Calculated properties

We ran DFT-PBEsol on Fe7Pd9 intermetallic (I4/mmm) (remark: not the ground state) and found that its average DOS within approximately ±0.4 eV of the Fermi level is 1.503 states/eV per atom, its spin polarisation in the vicinity of the Fermi level is -13.00 % and its largest local spin magnetic moment μ_spin is 2.969 μB.
When Nb3Co2Rh intermetallic (Cm) is calculated with optPBE-vdW, the average DOS within approximately ±0.4 eV of the Fermi level is 1.131 states/eV per atom.
When Ni2InSn3 intermetallic (P4_2/mcm) is calculated with AM05, the average DOS within approximately ±0.4 eV of the Fermi level is 0.371 states/eV per atom.
We ran DFT (LDA) on lithium manganese arsenide (LiMnAs) (P4/nmm) (+1% biaxial strain in the (100) plane) and found that its average DOS within approximately ±0.4 eV of the Fermi level is 0.366 states/eV per atom and its largest local spin magnetic moment μ_spin is 3.215 μB. When LiMnAs (P4/nmm) is measured, the ordered moment is 3.72 μB (for Mn, at 1.6 K, by neutron diffraction, on a powder).
We ran r2SCAN+rVV10 on ordered VRhAs0.75P0.25 (Pm) and found that its average DOS within approximately ±0.4 eV of the Fermi level is 0.554 states/eV per atom, its spin polarisation in the vicinity of the Fermi level is 30.45 % and its largest local spin magnetic moment μ_spin is 1.265 μB.
When AgBiTe2 (silver bismuth telluride) (P4/mmm) is calculated with vdW-DF-cx, the average DOS within approximately ±0.4 eV of the Fermi level is 0.485 states/eV per atom and the relative energy vs. the R-3m polymorph is 127.8 meV/atom.
We ran vdW-DF-cx on hafnium tungsten oxide (HfWO4) (I4_1md) and found that its average DOS within approximately ±0.4 eV of the Fermi level is 0.391 states/eV per atom.
When BaSb7O9 (P4/mmm) is calculated with DFT-PBEsol, the average DOS within approximately ±0.4 eV of the Fermi level is 0.155 states/eV per atom.
When titanium tantalum carbide (Ti3TaC3) (Cmcm) is calculated with DFT-PBEsol, the average DOS within approximately ±0.4 eV of the Fermi level is 0.359 states/eV per atom.
We ran SOGGA on Pt5Cu2Al7 intermetallic (Cmmm) and found that its average DOS within approximately ±0.4 eV of the Fermi level is 0.240 states/eV per atom.
We ran DFT-PBEsol on Ni9InSn2 (P-6m2) and found that its average DOS within approximately ±0.4 eV of the Fermi level is 1.372 states/eV per atom, its spin polarisation in the vicinity of the Fermi level is -43.99 % and its largest local spin magnetic moment μ_spin is 0.654 μB.
We ran hybrid DFT (HSE06) on tungsten titanium tin selenide (WTiSn2Se8) (C2/m) (+1% biaxial strain in the (001) plane) (remark: doubtful: the average over energy may be far from the value at the Fermi level itself, and can even change the other way) and found that its average DOS within approximately ±0.4 eV of the Fermi level is 0.347 states/eV per atom.
When Ag3Au3In2 intermetallic (C2) is calculated with SOGGA (remark: doubtful), the average DOS within approximately ±0.4 eV of the Fermi level is 0.321 states/eV per atom.
We ran DFT-PBEsol on Ni6Al5Pb intermetallic (Cmmm) and found that its average DOS within approximately ±0.4 eV of the Fermi level is 0.412 states/eV per atom, its shear modulus (VRH average) is 53.74 GPa, its aggregate Young's modulus Y (VRH) is 144.7 GPa, its ν_H is 0.347, its isotropic aggregate V_P is 5.483 km s⁻¹ and its aggregate shear-wave velocity V_S is 2.656 km s⁻¹.
When ordered Hf0.25Ti0.25Zr0.5TaGe (P4mm) (+2% uniaxial strain along [100]) is calculated with DFT (r2SCAN), the average DOS within approximately ±0.4 eV of the Fermi level is 0.492 states/eV per atom, the energy relative to the unstrained structure is 1.450 meV/atom and the uniaxial stress (tension positive) is 1.498 GPa.
We ran DFT-PBEsol on MnGa2SbO8 (Cmmm) (at 10 GPa) and found that its average DOS within approximately ±0.4 eV of the Fermi level is 0.227 states/eV per atom, its spin polarisation in the vicinity of the Fermi level is 77.97 % and its largest local spin magnetic moment μ_spin is 1.885 μB.